{"formula": "(10-14)-oriented rhombohedral HfNbC2 surface", "sg": "R-3m, #166", "xc": "DFT-r2SCAN", "electron work function [eV]": 3.6}
{"formula": "triclinic Fe9O10", "sg": "P-1, #2", "xc": "DFT-HSE06", "magnetization M [μB per atom]": 0.0}
{"formula": "(211)-oriented c-Hf3N4 surface", "xc": "DFT-r2SCAN", "remark": "may be polar", "specific surface energy [J/m^2]": 2.2}
{"formula": "monoclinic CoPO4", "sg": "Cc, #9", "xc": "Boltzmann equation in r²SCAN+U", "remark": "without scattering by spins", "κ_lat anisotropy (most conductive over least conductive direction) at T = 300 K calculated with r2SCAN+U": 1.19, "lattice thermal conductivity along the least conductive direction at 300 K (r2SCAN+U) [W/m·K]": 1.10, "Tr(κ_ph)/3 at 300 K from the phonon Boltzmann equation at the r2SCAN+U level [W/m·K]": 1.19}
{"formula": "ZnO2", "sg": "Pa-3", "case": "(211) surface", "xc": "DFT-r2SCAN", "remark": "may be polar", "specific surface energy [J/m^2]": 1.2}
{"formula": "cubic MnNi4Al3", "sg": "Im-3m, #229", "xc": "DFT-r2SCAN", "density [g cm⁻³]": 6.50, "energy above the lowest-energy combination of other phases [meV/atom]": 22, "energy of cohesion [eV/atom]": 4.64, "Fermi-level density of states [per eV per atom]": 0.37}
{"formula": "cubic ordered Mg0.75Hg0.25S", "sg": "P-43m, #215", "xc": "HSE06, with r²SCAN's spin-orbit correction", "calculated absorber energy bandgap (E_g) in the photodiode [eV]": 2.97}
{"formula": "Lu3Sb2S", "sg": "P-3m1", "xc": "DFT-r2SCAN", "enthalpy of formation [eV/atom]": -1.5}
{"formula": "rhombohedral HgP", "sg": "R-3m, #166", "xc": "DFT-r2SCAN", "enthalpy of formation [eV/atom]": 0.0}
{"formula": "orthorhombic RbPO2F2", "sg": "Pnma, #62", "xc": "DFT-r2SCAN", "volume [Å3/atom]": 17, "lab value": "volume 17.12 Å³/atom (diffraction)"}
{"formula": "monoclinic CrTiVTe4", "sg": "Cm, #8", "xc": "DFT-r2SCAN", "⟨σ_abs⟩/V over the 400–700 nm band for a small sphere in H₂O [μm² per μm³]": 11.3}
{"formula": "rhombohedral Ca2AsI", "sg": "R-3m, #166", "case": "element: Ca", "xc": "r²SCAN, harmonic", "square root of the one-axis MSD of calcium atoms at 298 K calculated with the r²SCAN functional [Å]": 0.110}
{"formula": "tetragonal Ni4Zn3Ge", "sg": "I4/mmm, #139", "xc": "r²SCAN, from the Fermi surface", "⟨ω_p⟩ [eV]": 6.10}
{"formula": "monoclinic PbCu2CdTe3S", "sg": "Cm, #8", "xc": "r²SCAN+rVV10", "volume [Å3/atom]": 28}
{"formula": "orthorhombic Ba5In4Sb6", "sg": "Pmmn, #59", "xc": "DFT-HSE06", "calculated minimum direct band gap [eV]": 0.75, "calculated band gap with SOC [eV]": 0.67}
{"formula": "wurtzite-derived Mg2SbN3", "sg": "Cmc21, #36", "xc": "derived from AMSET without the carriers' screening of phonons (r²SCAN's bands fitted to HSE06's, with spin-orbit coupling), and from the phonons' Boltzmann equation (r²SCAN)", "peak p-type ZT at 600 K with the lattice thermal conductivity scaled from 300 K": 0.0112}
{"formula": "alpha-Li3BN2", "xc": "r²SCAN with the gap of HSE06, with independent particles", "extinction coefficient k of the film at 532 nm": 0.00, "real part of the film's complex refractive index at 532 nm": 1.97}
{"formula": "monoclinic Ba6Rh2Ag", "sg": "C2/m, #12", "xc": "r²SCAN+rVV10", "density [g cm⁻³]": 4.82, "energy above the lowest-energy combination of other phases [meV/atom]": 21, "energy of cohesion [eV/atom]": 3.31, "Fermi-level density of states [per eV per atom]": 0.54}
{"formula": "CdSnSbP", "sg": "Cc", "xc": "DFT-r2SCAN", "highest principal lattice thermal conductivity (LTC) at 300 K from an r2SCAN phonon BTE calculation [W/m·K]": 7.06}
{"formula": "monoclinic NOCl", "sg": "P21/c, #14", "xc": "DFT-HSE06", "calculated minimum direct band gap [eV]": 2.81}
{"formula": "MgZn2S3", "sg": "Cmc21", "xc": "AMSET without the carriers' screening of phonons (r²SCAN's bands fitted to HSE06's, with spin-orbit coupling)", "AMSET hole drift mobility at T = 600 K [cm2/V·s]": 5, "AMSET-calculated p-type power factor maximized over carrier concentration at 600 K [μW/(cm K²)]": 10.2, "p-type Seebeck coefficient S (10¹⁹ cm⁻³, 600 K, AMSET) [μV K⁻¹]": 489, "figure of merit zT at 600 K and optimal hole doping, using an assumed value of κ_l": 0.41, "hole mobility μ_h at 600 K along the second-highest-mobility axis (AMSET) [cm2/V·s]": 5, "polar optical phonon scattering rate of holes in the pure crystal at 600 K [per ps]": 255.1}
{"formula": "cubic ScHf3N4", "sg": "Pm-3m, #221", "xc": "Eliashberg theory (on r²SCAN's linear response, with PBEsol's spin-orbit correction)", "coherence length ξ of the defect-free superconductor from r2SCAN, with any correction for spin-orbit interaction [nm]": 166, "electron–phonon coupling constant times mean square phonon energy (r2SCAN, including any spin–orbit correction) [meV²]": 1064, "ω_log [meV]": 28.7}
{"formula": "monoclinic C6Te2F12", "sg": "P21/c, #14", "xc": "an optimally tuned hybrid with spin-orbit coupling", "calculated bandgap [eV]": 5.2}
{"formula": "monoclinic RbBiO2", "sg": "C2/c, #15", "xc": "r²SCAN, of the electrons alone, at long wavelengths", "birefringence": 0.319, "refr. index": 1.923}
{"formula": "tetragonal YRhIn5", "sg": "P4/mmm, #123", "xc": "r²SCAN, with independent particles", "extinction coefficient k of the film at 248 nm": 2.42, "real part of the film's complex refractive index at 248 nm": 1.33}
{"formula": "orthorhombic Sc2ZrN3", "sg": "Immm, #71", "xc": "DFT-r2SCAN", "rms group velocity of electrons at the Fermi energy [10⁵ m/s]": 8.31, "unscreened plasma frequency along a [eV]": 5.21, "b-axis plasma energy ħω_p [eV]": 5.73, "ħω_p,c [eV]": 5.43}
{"formula": "Hg2Nb2O7", "sg": "Fd-3m", "xc": "r²SCANh", "magnetization M [μB per atom]": 0.0}
{"formula": "tetragonal AgIn5Te8", "sg": "P-42m, #111", "case": "gap: HSE06, wavelength: 589, thickness: 500", "xc": "r²SCAN+rVV10 with independent particles and HSE06's gap, where absorption reaches 1 per μm", "absorption onset (α = 1 μm⁻¹) [eV]": 1.19}
{"formula": "orthorhombic HfTiN", "sg": "Cmmm, #65", "xc": "r²SCAN, intrinsic part, bands filled at 300 K", "unconventional spin Hall conductivity (r²SCAN, spin polarisation along the spin flow) [ħ/e S/cm]": 92, "intrinsic spin Hall conductivity calculated with r²SCAN [ħ/e S/cm]": -267}
{"formula": "wolframite InTaO4", "sg": "P2/c", "case": "temperature: 300", "xc": "PET-OMAD, anharmonic (SCPH), on a structure that the potential relaxed and DFT didn't", "lowest static phonon frequency in the supercell at 300 K (SCPH, machine-learned potential) [cm⁻¹]": 61, "static frequency of the softest cell-doubling mode at 300 K (SCPH, machine-learned potential) [cm⁻¹]": 63, "lattice anharmonicity σ for thermal plus zero-point displacements at 300 K by SCPH with a machine-learning force field": 0.21, "vibrational free energy at 300 K from SCPH with a machine-learned potential [meV/atom]": 38.1, "SCPH stabilisation temperature with a machine-learned force field [K]": 0.0, "degree of anharmonicity σ at 300 K from SCPH with a machine-learning interatomic potential, neglecting zero-point vibrations": 0.19}
{"formula": "orthorhombic Bi2Ga4O9", "sg": "P21212, #18", "xc": "r²SCAN, of the electrons alone, at long wavelengths", "birefringence": 0.060, "refr. index": 2.077, "lab value": "Bi2Ga4O9 (Pbam): refractive index 2.113 (at 580 nm, middle principal value, prism method)"}
{"formula": "orthorhombic Ca3AlGe3", "sg": "Imm2, #44", "xc": "DFT-r2SCAN", "enthalpy of formation [eV/atom]": -0.6}